DFT results

crystal & symmetry & case & method & remark & result & measured \\
\hline
Co2P & Fm-3m & +0.75% biaxial strain in the (001) plane & PET-OMat-S (machine-learned potential) & - & atomic volume 12 A^3/atom & unstrained Co2P (Pnma): volume 10.92 Å³/atom (diffraction) \\
ordered In0.25Sc0.75N & Cmmm & - & PBE & - & VRH shear modulus G 126.5 GPa; modulus of elasticity (Hill average) 310.2 GPa; Voigt-Reuss-Hill Poisson ratio ν_VRH 0.226; polycrystalline longitudinal elastic wave velocity v_l 8.179 km s⁻¹; polycrystalline transverse sound velocity 4.865 km s⁻¹ & - \\
CaZrPt6B & P4mm & - & WC & - & density of states N(E) averaged over approximately E_F ± 0.2 eV 0.281 states/eV per atom & - \\
VMo3SeTe7 & - & ultrathin sheet & PBEsol & doubtful & work function φ 4.5 eV & - \\
sc As & - & - & rSCAN & - & density of states N(E) averaged over approximately E_F ± 0.2 eV 0.401 states/eV per atom; mean Fermi speed 16.34 10⁵ m/s & - \\
NaCsGeCl6 & F-43m & - & PBEsol & - & VRH shear modulus G 7.73 GPa; modulus of elasticity (Hill average) 20.04 GPa; elastic stiffness coefficient c11 30.62 GPa; elastic stiffness coefficient c12 9.28 GPa; elastic stiffness coefficient c44 6.22 GPa & - \\
In2S & Pn-3m & - & PET-OMAD-S (machine-learned potential) & - & atomic volume 37 A^3/atom & - \\
vacancy-ordered double perovskite Rb2ZrCl6 & - & - & PBEsol & - & VRH shear modulus G 6.80 GPa; modulus of elasticity (Hill average) 17.35 GPa; elastic stiffness coefficient c11 19.74 GPa; elastic stiffness coefficient c12 9.48 GPa; elastic stiffness coefficient c44 8.20 GPa & - \\
NaSi & C2/c & +2.4% biaxial strain in the (001) plane & PBEsol & - & E_strain 1.126 meV atom⁻¹; average in-plane stress (tensile positive) 0.518 GPa & - \\
ordered K0.5Rb0.5AuO2 & Amm2 & - & MACE-MPA-0+D3(BJ) (machine-learned potential) & doubtful: it relaxed to a cell whose proportions differ from the given one's by over 8% & formation energy per atom -0.9 eV atom⁻¹ & - \\
K3SbNb2O9 & P4/mmm & - & LDA & doubtful: it includes the strain energy of another functional's geometry & formation energy per atom -2.6 eV atom⁻¹ & - \\
MoCo8Ni & P3m1 & - & PET-OMat-S (machine-learned potential) & - & bulk modulus B 189 GPa & - \\